DFT results

MACE-MPA-0 (machine-learned potential) run on ordered TiSi0.5Ge0.5 (space group Pmc2_1, no. 26), 1/1 superlattice finished: Debye temperature (elastic) = 512.1 K
GGA-PBEsol run on BaSrFeRuO6 (space group F-43m, no. 216), 1/1 superlattice (remark: not the ground state; doubtful: a reported test of magnetic order or of stability may not show what is said of it) finished: formation energy = -2.0 eV atom⁻¹
rVV10 run on vanadium ditelluride (VTe2) (space group P-3m1, no. 164) finished: net magnetization = 0.4 μB/atom
MACE-MPA-0 (machine-learned potential) run on BaLiCuO2 (space group Imma), 1 + 1 superlattice finished: formation energy = -1.7 eV atom⁻¹
r²SCAN run on Ba2BiSbO6 (space group C2/m), 1 + 1 superlattice finished: cell volume per atom = 16 A^3/atom [measured: Ba2BiSbO6 (C2/m): volume = 15.54 Å³/atom (diffraction)]
r²SCAN run on BaPdAgBi2 (space group P4/nmm, no. 129) finished: crystal density = 9.193 g/cm3, mean nearest-neighbour distance = 2.994 angstrom, unit-cell parameter a = 4.933 angstrom, unit-cell parameter c = 11.43 angstrom, average distance between Bi and its 4 nearest neighbours = 2.854 angstrom
SCAN+rVV10 run on LaBrClI (space group Pm, no. 6), 1/1 superlattice (remark: doubtful) finished: average electron effective mass = 3.53 m₀
GGA-PBEsol run on ordered AgAl0.5In0.5Se2 (space group P2_1, no. 4), 2/2 superlattice finished: cell volume per atom = 26 A^3/atom
HSE run on Ti4CoCuAl4 (space group P4mm, no. 99), 2/2 superlattice finished: theoretical VBM–CBM gap = 0.0 eV
GGA-PBEsol run on Ti (space group Im-3m) finished: cell volume per atom = 17 A^3/atom [measured: volume = 17.68 Å³/atom (298 K, diffraction)]
PBEsol+DMFT run on Ni2SnTe2, 2D sheet, two monolayers stacked with a 180° twist, tellurium above tellurium finished: long-time d-shell moment in the paramagnet (maximum over sites) = 0.058 μ_B, largest instantaneous d-shell magnetic moment = 0.975 μ_B, quasiparticle mass enhancement = 1.169
v2-sregTM run on TaNbCSe2, 2D sheet, parallel-stacked bilayer, Se on top of Nb (remark: doubtful) finished: workfunction = 5.1 eV
GGA-PBEsol run on LaPrCu2O6 (space group R32, no. 155), 1/1 superlattice finished: density of states within about 0.4 eV of the Fermi energy = 0.801 states/eV per atom, spin polarization ratio near the Fermi energy = 63.20 %, maximum site-projected spin moment = 1.488 μ_B
BEEF-vdW run on Zn2InGaP2O2 (space group Pm), 1 + 1 superlattice finished: R(589 nm) = 27.09 %, refractive index at 589 nm = 3.022, k (589 nm) = 0.635, refractive index at 193 nm = 1.718, k (193 nm) = 2.096
GFN1-xTB (tight binding) run on B8 aluminum phosphide finished: B0 = 85 GPa [measured: AlP (F-43m): bulk modulus = 95 GPa]
r²SCAN run on Ga2Se2S (space group I4_1md, no. 109) finished: average electron effective mass = 0.24 m₀